Calculations on SnCdSe2 (space group Pmmn) with rVV10 yield a heat of formation of -0.39 eV/atom. Calculations on Ge2BiGaTe5 (space group Cm) with vdW-DF2 yield a mean atomic volume of 37.2 Å³/atom. Calculations on Co2GeS4 (space group I-42m) with PBEsol+SOC yield a highest spin moment of any atom of 1.811 Bohr magnetons and a magnitude of the largest atomic orbital magnetic moment of 0.123 Bohr magnetons. With r²SCAN, we obtain for MgBi2 (space group I4_122) a hole effective mass (harmonic mean over directions) of 0.148 m0. As measured, unstrained PbSe (Fm-3m) has a band gap of 0.26 eV (295 K, optical absorption edge). With HSE06, we obtain for rock-salt PbSe (space group Fm-3m) (-1.2% biaxial strain in the (110) plane) a computed band gap of 0.62 eV. Calculations on Ba2SrCaBi2Br2 (space group R3m) with PET-MAD-S 1.6 (machine-learned potential) yield a bulk elastic modulus of 26 GPa. With revTPSS, we obtain for SrY3Zn2 (space group P4/mmm) (lattice fixed to that of SrCa3Zn2) a N(E) within ~0.2 eV of EF of 1.488 states/eV per atom. With DD-RSH-CAM, we obtain for Au2SnBr6 (space group R-3) (at a pressure of 4 GPa) a computed minimum direct band gap of 2.053 eV. With PBEsol, we obtain for HfTiPd2W2 (space group Imm2) (uniaxially strained by +1.5% along [010]) (remark: without LO-TO splitting) a highest phonon wavenumber at q = 0 (without LO–TO splitting) of 288 cm-1. With r²SCAN, we obtain for WMoCoAl (space group F-43m) a mean atomic volume of 13.9 Å³/atom. Calculations on Ti3MoN4 (space group P-6m2) with SOGGA11 yield a heat of formation of -1.21 eV/atom. Calculations on TaP (space group I4_1md) (uniaxially strained by -1.6% along [110]) with SG4 yield a mean atomic volume of 15.3 Å³/atom. Calculations on Sn3Se4Te2 (space group P-3m1) (on the lattice of Pt3Se4Te2) with HSE06 yield a N(E) within ~0.2 eV of EF of 0.224 states/eV per atom. In experiments on unstrained Ni3Al (L12, Pm-3m), the saturation moment per atom is 0.0575 μB. Calculations on γ′-Ni3Al (ε_biax = +1.6% in the (001) plane) with WC yield a net spin moment of 0.10 Bohr magnetons per atom. Calculations on Rb4RhO4 (space group C2/m) with HSE06 (remark: doubtful) yield an electron effective mass of 3.03 m0. With HSE06, we obtain for MgLaCuP2 (space group P3m1) (ε_biax = -2.4% in the (11-20) plane) a computed minimum direct band gap of 1.814 eV, a strain energy of 12.85 meV/atom and a ⟨σ∥⟩ (tension positive) of -4.278 GPa. Calculations on ScZn2SbS5O (space group P1) with r²SCAN (remark: doubtful) yield a total (electronic + ionic) dielectric constant of 21.5. Experimentally, Ga3P2Sb (alloy, F-43m) has a band gap of 1.65 eV (film). With HSE06, we obtain for Ga3P2Sb (space group I-4m2) (at a pressure of 6 GPa) a computed band gap of 1.35 eV. Calculations on MoWGe2Si2 (space group Cmmm) with PBEsol (remark: without LO-TO splitting) yield a highest phonon wavenumber at q = 0 (without LO–TO splitting) of 394 cm-1. Calculations on AgTaPt2 (space group Pmm2) with r²SCAN yield a N(E) within ~0.2 eV of EF of 0.535 states/eV per atom, a Fermi-surface average of vF of 5.588 10⁵ m/s, a polarization-averaged intraband plasma energy of 5.625 eV and a ρ0λ averaged over transport directions of 10.01 10⁻¹⁶ Ω m². With PBEsol+U, we obtain for KLaSi2O6 (space group Fm-3m) (remark: doubtful) a hole effective mass (harmonic mean over directions) of 0.965 m0. Calculations on In2Ge2ScGaTe6 (space group C2) with LDA (remark: doubtful: the cell and its end members may not have kept one structure) yield an enthalpy of mixing ΔH_mix from the Imm2 end members InGeGaTe3 and InGeScTe3 of -5.036 meV/atom. Calculations on β-cristobalite SiO2 (space group I-42d) with PET-OMat-S (machine-learned potential) yield a ΔE (vs. P3121 phase) of -9.55 meV/atom. With r²SCAN, we obtain for BaPdP (space group P-6m2) a theoretical density of 6.228 g/cc, a nearest-neighbor distance averaged over all atoms of 2.756 Å, a cell length a of 4.210 Å, a lattice parameter c of 4.772 Å and a mean bond length between the P site and its 3 nearest neighbours of 2.431 Å. Calculations on Mg6TiO8 (space group Fm-3m) with PBEsol (remark: doubtful) yield an electron effective mass of 2.73 m0. With r²SCAN, we obtain for Cu2ZnSiS3Se (space group Cm) a heat of formation of -0.64 eV/atom. Calculations on Mn2CoZn (space group P4mm) with PET-OMat-S (machine-learned potential) yield a lowest q = 0 optical phonon frequency ν_opt (minus sign if imaginary) of 175.4 cm-1. Calculations on Nb2Ni (space group Fmmm) with HSEsol yield a N(E) within ~0.2 eV of EF of 0.596 states/eV per atom and a Fermi-surface average of vF of 5.681 10⁵ m/s. In the lab, HfTiO4 (orthorhombic, Pbcn) shows an optical gap of 3.42 eV (film, annealed, indirect allowed transition, XPS Hf:Ti 0.38:0.62, optical absorption). With rev-vdW-DF2, we obtain for HfTiO4 (space group I41md) (+1.2% uniaxial strain along [001]) a computed band gap of 2.29 eV. With rev-vdW-DF2, we obtain for Ta2GaGe (space group R3m) a N(E) within ~0.2 eV of EF of 0.618 states/eV per atom and a Fermi-surface average of vF of 5.058 10⁵ m/s. With r²SCAN, we obtain for Sr6AsN (space group C2/m) (-3% uniaxial strain along [100]) a lowest q = 0 optical phonon frequency ν_opt (minus sign if imaginary) of 51.01 cm-1. With r2SCAN+rVV10, we obtain for CaMnBr5Cl (space group P1) an ω_max(Γ) of the simulation cell of 314.5 cm-1, a highest spin moment of any atom of 3.180 Bohr magnetons and an enthalpy of mixing ΔH_mix from the C2 end members CaMnCl6 and CaMnBr6 of -3.834 meV/atom.